DFT results

Crystal & Symmetry & Case & Theory & Remark & Result & observed \\
\hline
rhombohedral PbZnSSe & R3m, #160 & - & PET-OMAD-S (machine-learned potential) & without LO-TO splitting & ω$_{max}$(Γ) 275 cm-1 & - \\
sulvanite-type Cu$_{3}$NbTe$_{4}$ & P$\bar{4}$3m, #215 & - & HSE & doubtful: it includes the strain energy of another functional's geometry & E$_{f}$ -0.19 eV atom⁻¹ & - \\
trigonal Li$_{2}$ThAs$_{2}$ & P$\bar{3}$m1, #164 & - & DD-r²SCANH & - & calculated band gap 1.77 eV & - \\
tetragonal Fe$_{2}$Rh$_{5}$Pd & I4/mmm, #139 & - & BEEF-vdW & - & V/N 14.0 Å³/atom & - \\
CaGe2Te3 & Immm & - & WC & - & m$_{h}$* (harmonic average over directions) 0.112 m0 & - \\
tetragonal Ti$_{3}$Pt$_{4}$Bi$_{4}$ & I$\bar{4}$2m, #121 & -1% (100) biaxial strain & evGW0@r²SCAN & - & calculated band gap 0.66 eV & - \\
LaAg5 & F-43m & - & GGA-PBEsol & - & polycrystalline Poisson's ratio ν (Hill average) 0.361; aggregate compressional wave velocity V$_{P}$ 3.763 km s⁻¹; isotropic aggregate V$_{S}$ 1.754 km s⁻¹; Debye temperature from elastic wave velocities 217.8 K & - \\
NiAg5 & Cmmm & - & r²SCAN+rVV10 & doubtful: it includes the strain energy of another functional's geometry & E$_{f}$ 0.14 eV atom⁻¹ & - \\
stannite Cu$_{2}$MnSnS$_{4}$ & - & -0.5% [001] uniaxial strain & GGA-PBEsol & - & magnetic moment per atom 0.60 μB per atom & unstrained Cu2MnSnS4 (I-42m): saturation moment per atom 0.5875 μB (in a saturating field, 1.4 K, vibrating-sample magnetometry) \\
AmOI & - & two-dimensional crystal & WC & - & max. atomic spin moment m$_{s}$ 5.695 Bohr magnetons & - \\
Mn2FePt9 & P-3m1 & - & LDA & - & magnetic moment per atom 1.07 μB per atom & - \\
triclinic Ta$_{10}$Nb$_{3}$ & P$\bar{1}$, #2 & at a pressure of 6 GPa & r²SCAN & - & electronic density of states near the Fermi level (within about 0.4 eV) 1.243 states/eV per atom & - \\
BNH2 & P43212 & at 2 GPa & HSE06+D3(BJ) & - & softest optical mode frequency at q = 0 (negative if unstable) 63.44 cm-1 & - \\
orthorhombic ScInTe$_{3}$ & Cmc2$_{1}$, #36 & - & MACE-MPA-0+D3(BJ) (machine-learned potential) & - & softest optical mode frequency at q = 0 (negative if unstable) 31.06 cm-1 & - \\
Li2SnSTe2 & P3m1 & - & MACE-MPA-0 (machine-learned potential) & - & elastic stiffness c44 11.77 GPa; polycrystalline Poisson's ratio ν (Hill average) 0.334; aggregate compressional wave velocity V$_{P}$ 2.806 km s⁻¹; isotropic aggregate V$_{S}$ 1.400 km s⁻¹; Debye temperature from elastic wave velocities 161.7 K & - \\
monoclinic C$_{8}$H$_{20}$AsLiO$_{4}$ & C2/c, #15 & at a pressure of 6 GPa & LC-ωPBE & - & calculated band gap 6.38 eV & - \\